Calculated properties

Within BLYP, Ga4SnS7 in Pc is found to have an a-axis length of 7.575 Å, a cell parameter along the b axis of 6.662 Å, a cell length c of 12.995 Å and a β of 105.66 °. When it is measured, a = 7.269, b = 6.361, c = 12.408 Å (293 K, X-ray diffraction, on the paper's own axes). Na2B8O13 in P21/c was studied in HSE06+D3, where its computed minimum direct band gap equals 7.39 eV. triclinic B2 Fe2 O5 in No. 2 was studied in revTPSS, where its computed minimum direct band gap equals 0.44 eV. When B2 Fe2 O5 (P-1) is measured, the band gap is 3.6 eV (absorption edge from diffuse reflectance). monoclinic ZnAs₂ (at the r2SCAN geometry) was studied in DD-RSH-CAM with spin-orbit coupling, where its computed minimum direct band gap equals 0.91 eV. Measurements on ZnAs2 (P21/c) find a band gap of 0.9 eV (298 K). pyrope (Mg₃Al₂Si₃O₁₂) was studied in revTPSS (remark: without LO-TO splitting), where its highest optical phonon frequency at Γ equals 1045 cm-1. Within r2SCAN0, red bronze KMo₃O₉ in No. 12 is found to have an E_form of -2.06 eV per atom. Within BLYP, SrBi2Nb2O9 in Cmc21 is found to have a mean atomic volume of 15.2 A^3/atom. As measured, SrBi2Nb2O9 (Cmc21) has a volume of 13.53 Å³/atom (diffraction). Within HSE06+D3, MgAl₂O₄ spinel in No. 227 is found to have an E_form of -3.19 eV per atom. When it is measured, the formation enthalpy is -2299.9 kJ/mol, or -3.4053 eV/atom (298 K). Within vdW-DF2, m-GaTe is found to have a longitudinal elastic wave velocity of 2.63 km/s, a shear-wave speed of 1.51 km/s and a Debye temp. of 145 K. Experiment gives it a Debye temperature of 158 K (monoclinic). K2Mg(CO3)2 in R-3m was studied in r2SCANh, where its computed minimum direct band gap equals 5.96 eV. Within rVV10, Reuss's bound, as under hydrostatic pressure, rhombohedral Bi₂Se₃ is found to have a compression modulus of 36 GPa. Experiment gives it a bulk modulus of 32.9 GPa (powder, equation-of-state fit). Within r²SCAN, TiB in Pnma is found to have an a-axis length of 6.113 Å, a cell parameter along the b axis of 3.052 Å and a cell length c of 4.567 Å. In the lab, it shows a = 6.12, b = 3.06, c = 4.56 Å (diffraction, on the paper's own axes).